Computed values

At the r2SCAN meta-GGA level, CrGa2S4 (P-3m1) (remark: doubtful: it includes the strain energy of another functional's geometry) shows a formation enthalpy of -0.82 eV atom⁻¹.
At the GGA-PBEsol level, As$_{2}$NiPdZn$_{2}$ (P$\bar{4}$m2) (-0.75% axial strain in the [100] direction) shows a computed band gap of 0.00 eV.
At the optB86b-vdW level, Au4AgIn (C2/m) (+1.6% uniaxial strain along [001]) shows a density of states N(E) averaged over approximately E$_{F}$ ± 0.2 eV of 0.324 states/eV per atom.
At the HSE06 hybrid DFT level, Ba$_{4}$BrHN$_{2}$ (R$\bar{3}$m) shows a computed band gap of 2.00 eV.
At the r2SCAN meta-GGA level, YSi2 (P6/mmm) shows a frequency of the lowest Γ-point optical mode (negative values denote imaginary frequencies) of 130.1 cm^-1.
At the HSE06 hybrid DFT level, CaCuP (P6$_{3}$/mmc) (remark: doubtful) shows a computed band gap of 0.46 eV. Experimentally, CaCuP (hexagonal, planar Cu-P sheets, P63/mmc) has an optical gap of 2.5 eV (film, optical transmission and reflection).
According to MACE-MPA-0 (machine-learned potential), As$_{3}$BiGa$_{4}$ (P$\bar{4}$3m) has a formation enthalpy of -0.21 eV atom⁻¹.
At the BLYP level, MgCu3B (Pm-3m, no. 221) (on the lattice of MgNi3B) shows a density of states N(E) averaged over approximately E$_{F}$ ± 0.2 eV of 0.288 states/eV per atom.
According to TPSS, AuHfMoZr (P4mm) has a density of states N(E) averaged over approximately E$_{F}$ ± 0.2 eV of 0.758 states/eV per atom and a mean carrier speed at the Fermi energy of 4.113 10⁵ m/s.
According to DFT-LDA, AgSnY$_{2}$ (Amm2) has a formation enthalpy of -0.61 eV atom⁻¹.
According to N12, K$_{2}$NbO$_{6}$Ta (Imm2) (under biaxial strain of -2% in the (010) plane) has a n$_{∞}$ (orientational average) of 2.402. Experimentally, KTa0.5Nb0.5O3 (alloy) has a refractive index of 2.275 (film, at 488 nm).
At the GGA-PBEsol level, 2H delafossite AgAlO$_{2}$ (remark: without LO-TO splitting) shows a highest optical phonon frequency at Γ of 782 cm^-1. As measured, AgAlO2 (3-layer polytype, R-3m) has a highest zone-centre phonon of 711 cm⁻¹ (powder, Raman).